When SrPdAs [P63/mmc] is calculated with DFT (PBEsol), the unit-cell edge length a is 4.245 Å, the lattice constant c is 8.872 Å, the density is 6.451 g/cc, the mean nearest-neighbour distance is 2.736 Å and the minimum distance between any two atoms is 2.451 Å. Experimentally, SrPdAs (P63/mmc) has a = 4.242, c = 9.01 Å (295 K, powder XRD).
When a P_Ge center (site 6 of 8) in orthorhombic Sn5Ge8Si [Imm2, #44] (site fraction 1/16) is calculated with r2SCAN meta-GGA, the unit-cell edge length a is 4.266 Å, the cell parameter along the b axis is 4.210 Å, the lattice constant c is 41.69 Å, the mean dopant-site bond length (CN = 4) is 2.531 Å and the change in cell volume per atom is -0.195 %.
When trigonal Ba5V5O14 [P-3m1, #164] is calculated with r2SCAN meta-GGA, the unit-cell edge length a is 5.771 Å and the lattice constant c is 12.04 Å. Measurements on Ba5V5O14 (P-3m1) find a = 5.78, c = 11.897 Å (powder, Guinier XRD).
When a Co_Pd center (next to 8 Pd and 4 Ti) in tetragonal ScTiPd6 [P4/mmm, #123] (site fraction 1/24) is calculated with r2SCAN meta-GGA, the unit-cell edge length a is 3.936 Å, the lattice constant c is 7.803 Å, the mean dopant-site bond length (CN = 12) is 2.717 Å and the change in cell volume per atom is -0.602 %.
We ran r2SCAN meta-GGA on rhombohedral Co2AgAl2 [R3m, #160] and found that its unit-cell edge length a is 2.737 Å and its lattice constant c is 31.46 Å.
When monoclinic IrPt5Pd4Si5 [C2, #5] (far configuration) is calculated with r2SCAN meta-GGA, the unit-cell edge length a is 5.687 Å, the cell parameter along the b axis is 28.27 Å, the lattice constant c is 5.689 Å and the d_min(Ir–Ir) is 5.664 Å.
We ran r2SCAN meta-GGA on W substituting for Al in Ti4AlN3 [P63/mmc] (12.5% W) and found that its unit-cell edge length a is 2.978 Å, its lattice constant c is 23.45 Å, its mean dopant-site bond length (CN = 12) is 2.903 Å and its change in cell volume per atom is 0.022 %.
When an In_Cd center (next to 4 Te) in tetragonal Cd4ZnSeTe4 [I-4m2, #119] (site fraction 1/20) is calculated with r2SCAN meta-GGA, the unit-cell edge length a is 4.516 Å, the lattice constant c is 32.15 Å, the mean dopant-site bond length (CN = 4) is 2.890 Å and the change in cell volume per atom is 0.819 %.
When ZnCrPO5 [P-1] is calculated with r2SCAN meta-GGA, the unit-cell edge length a is 5.366 Å, the cell parameter along the b axis is 5.366 Å and the lattice constant c is 7.107 Å.
We ran r2SCAN meta-GGA on a Re_V center in CsCl-type VRu (site fraction 1/16) and found that its unit-cell edge length a is 2.995 Å, its mean dopant-site bond length (CN = 8) is 2.753 Å and its change in cell volume per atom is 0.902 %.
When NbW3Mo2 [P4/mmm] is calculated with r2SCAN meta-GGA, the unit-cell edge length a is 3.180 Å, the lattice constant c is 9.561 Å, the density is 14.37 g/cc, the mean nearest-neighbour distance is 2.745 Å and the minimum distance between any two atoms is 2.735 Å.
When hexagonal HfNi6Si6 [P6/mmm, #191] is calculated with r2SCAN meta-GGA, the unit-cell edge length a is 4.900 Å, the lattice constant c is 7.513 Å, the density is 7.431 g/cc, the mean nearest-neighbour distance is 2.367 Å and the minimum distance between any two atoms is 2.343 Å.